| Crystal | Space group | System | Method | Remark | Volume per atom [A^3/atom] | observed |
|---|---|---|---|---|---|---|
| hexagonal WSi$_{2}$ | P6$_{2}$22, no. 180 | - | MACE-MPA-0 (machine-learned potential) | - | 13.4 | WSi2 (I4/mmm): volume = 13.48 Å³/atom (diffraction) |
| AgBa$_{2}$O$_{4}$ | I4/mmm, no. 139 | - | WC | - | 16.0 | - |
| AgTi$_{2}$B$_{2}$ | Cmmm, no. 65 | - | GGA-PBEsol | - | 11.6 | - |
| AuLu$_{2}$Hf | P4/mmm, no. 123 | - | HISS | - | 24.2 | - |
| GaAuTiSc | P4mm, no. 99 | - | OFR2 | - | 17.1 | - |
| AlPtHf | P6$_{3}$/mmc, no. 194 | - | HISS | - | 17.2 | - |
| AlNb$_{2}$SiGe | Imm2, no. 44 | - | PET-OMat-S (machine-learned potential) | - | 16.2 | - |
| HfRuVSi2 | I-4m2 | - | r²SCAN | doubtful | 15.4 | - |
| PdIrO$_{4}$ | Cmmm, no. 65 | +1.5% biaxial strain in the (001) plane | SevenNet-0 (machine-learned potential) | - | 11.4 | - |
| PtIrGe2 | Pmc21 | - | SevenNet-l3i5 (machine-learned potential) | - | 16.4 | - |
| Ag$_{3}$Ti$_{5}$ | P$\bar{4}$m2, no. 115 | - | r²SCAN | - | 16.9 | - |
| ZnSrBaTeO$_{6}$ | F$\bar{4}$3m, no. 216 | - | r2SCAN0+SOC | - | 12.8 | - |
| CaBaP$_{2}$As$_{2}$ | P$\bar{1}$, no. 2 | - | BEEF-vdW | - | 25.8 | - |
| Cs2Cd2SSe2 | C2/m | -2% biaxial strain in the (100) plane | HSE | - | 33.6 | - |
| Zn$_{3}$AgCu$_{2}$Pd$_{6}$ | P$\bar{1}$, no. 2 | - | GGA-PBEsol | - | 13.9 | - |
| InAlTe3 | P21/m | - | r2SCAN+D3(BJ) | - | 34.9 | - |